First-principles data

Formula  Space group  System  Theory  Remark  Result  measured
Ta2WSi6  C222  -  PET-OMat-S (machine-learned potential)  -  ΔEf -0.40 eV per atom  -
dehydroxylated pyrophyllite (Al₂Si₄O₁₁)  P1̄  -  HSE06+D3(BJ)  -  theoretical band gap 6.18 eV  -
hexagonal AuNaF₂  P6₃/mmc  -  DFT-PBEsol  doubtful: two programs disagree under PBEsol  reflectance (589 nm) 26.24 %; extinction coefficient at 589 nm 0.818  -
tetragonal CsHI₂  I4/mcm  -  DFT-r2SCAN  -  lattice constant a 8.393 Å; cell length c 9.747 Å; ρ_calc 3.751 g/cc; mean nearest-neighbour distance 2.431 Å  -
trigonal Mn₃MgSe₃Te  P3m1  -  DFT-r2SCAN  not the ground state  ρ_calc 4.178 g/cc; mean nearest-neighbour distance 2.585 Å; lattice constant a 4.278 Å; cell length c 13.88 Å; average Mn-site bond length (4 nearest neighbors) 2.626 Å  -
L12 Ni₃Cr  -  +1% uniaxial deformation along [001]  LAK  -  density of states N(E) averaged over approximately EF ± 0.2 eV 0.982 states/eV per atom; average electron speed at the Fermi level 2.296 10⁵ m/s; DOS spin polarization near EF 51.19 %; maximum local spin moment 2.770 Bohr magnetons  -
orthorhombic SnCd₂Se₂S₂  Fmm2  -  DFT-PBEsol  -  ΔEf -0.48 eV per atom  -
monoclinic Pb₃Ge₂HgTe₆  C2/m  -  MACE-MPA-0 (machine-learned potential)  -  ΔEf -0.23 eV per atom  -
monoclinic TiZr₂Mg₃N₆  C2/m  -  DFT-r2SCAN  without LO-TO splitting  maximum zone-center phonon frequency (no LO-TO splitting) 672 cm⁻¹  -
tetragonal Zn₂MgO₃  I4/mmm  -1.6% (001) biaxial strain  rigid-ion Morse (force field)  -  volume per atom 9.0 Å^3/atom  -
tetragonal RuNb₃  P4/mmm  -  DFT-r2SCAN  -  volume per atom 16.9 Å^3/atom  -
monoclinic Zn₂In  C2/m  -  DFT-HSE06  doubtful  average electron speed at the Fermi level 16.55 10⁵ m/s  -
tetragonal RhTi₅  P4/mmm  -  DFT-r2SCAN  -  theoretical band gap 0.00 eV  -
tetragonal Al₂CoLaZn  P4/mmm  -  DFT-r2SCAN  -  volume per atom 19.0 Å^3/atom  -
orthorhombic LiKO  Cmce  -  mBEEF  -  ΔEf -1.63 eV per atom  -
WTi5  C2/m  -  PET-OMat-S (machine-learned potential)  -  ΔEf 0.03 eV per atom  -
In5PBi2Sb2  R3m  on the lattice of Ga5PBi2Sb2  DFT-r2SCAN  -  density of states N(E) averaged over approximately EF ± 0.2 eV 0.041 states/eV per atom  -
monoclinic BiLaNa₂TeS₃  Pm  +0.5% uniaxial deformation along [001]  DFT-r2SCAN  -  lattice constant a 7.338 Å; cell length b 4.233 Å; cell length c 7.446 Å; ρ_calc 4.745 g/cc; mean nearest-neighbour distance 2.877 Å; shortest bond length from Bi to its first coordination sphere 2.812 Å  -
YIrP2  I-4m2  -  DFT-PBEsol  -  incompressibility 146 GPa  -
trigonal Zr₃S₃Se₂Te  P3m1  -  r2SCAN+D3(BJ)  -  ΔEf -1.63 eV per atom  -
tetragonal In₂CuAuTe₄  I4̄2m  -  HISS  -  theoretical smallest direct gap 0.808 eV; mh* (harmonic average over directions) 0.167 mₑ  -
monoclinic SnTi₂CaSrO₈  Cm  -  evGW0@r2SCAN  -  theoretical band gap 5.74 eV  -
Cd2Zn2S3Se  Pm  -  WC  -  conduction-band effective mass 0.12 mₑ  -
β-BiAsO₄  -  -0.5% (110) biaxial strain  r2SCAN0  -  theoretical smallest direct gap 5.608 eV  -
tetragonal In₂HgTe₄  P4̄2m  -  DFT-HSE06  -  ρ_calc 6.169 g/cc; mean nearest-neighbour distance 2.821 Å; lattice constant a 6.273 Å; cell length c 6.436 Å; average distance d_avg from Te to the 3 nearest atoms 2.826 Å  In2HgTe4 (defect chalcopyrite, I-4): density = 6.3 g/cm³ (structure assignment uncertain)
TaRhIr2  P4/mmm  -  DFT (LDA)  -  ΔEf -0.68 eV per atom  -
β-Mg₂Si  -  -  PET-MAD-S 1.6 (machine-learned potential)  -  volume per atom 21.1 Å^3/atom  volume = 21.34 Å³/atom (diffraction)
SrTe  P63/mmc  at 4.5 GPa  r2SCAN+D3(BJ)  -  volume per atom 33.8 Å^3/atom  -
orthorhombic Bi₂O₂S  Pnnm  -  DFT-HSE06  -  volume per atom 17.9 Å^3/atom  -
ZnTe  -  -  HLE16  -  theoretical band gap 2.12 eV  band gap = 2.26 eV (298 K)
Zr3C2As  P63/mmc  -  DFT-HSE06  -  volume per atom 15.1 Å^3/atom  -
cubic AlNb  Fd3̄m  -  HSE12  -  density of states N(E) averaged over approximately EF ± 0.2 eV 0.381 states/eV per atom  -